Computed values

Ta3WS6 (R3) by PET-OMat-S (machine-learned potential) => volume per atom 18 Å^3/atom
Nb3VAu2 (C2/m) by PET-OMAD-S (machine-learned potential) => volume per atom 16 Å^3/atom
NaIBr2 (R-3m) by PET-OMat-S (machine-learned potential) => volume per atom 40 Å^3/atom
Pd6AuCu (P4/mmm) by r2SCAN => volume per atom 15 Å^3/atom
hexaiodobenzene (C6I6), biaxial ε_∥ = -0.75%, (001) plane by r2SCAN+D3(BJ)-ATM => volume per atom 25 Å^3/atom [experimental value: unstrained C6I6 (P21/c): volume = 25.07 Å³/atom (100 K, diffraction)]
Pb4SnSe3Te2 (R3m), biaxial ε_∥ = -1.5%, (11-20) plane by PET-OMat-S (machine-learned potential) => volume per atom 31 Å^3/atom
ordered ReAl0.5Ga0.5Si (P21/m) by PBEsol => volume per atom 14 Å^3/atom
BaSr4La (Amm2) by HSE06 => volume per atom 54 Å^3/atom
ordered Si0.5Ge0.1Sn0.4 (R3m) by PET-MAD-S 1.6 (machine-learned potential) => volume per atom 26 Å^3/atom
ferroelectric LiNbO3 (R3c) by r2SCAN => volume per atom 11 Å^3/atom [experimental value: volume = 10.61 Å³/atom (293 K, diffraction)]
AlBiSe (Pnma) by PET-OMat-S (machine-learned potential) => volume per atom 30 Å^3/atom
Lu5TiZn6 (Immm) by HSE06 => volume per atom 21 Å^3/atom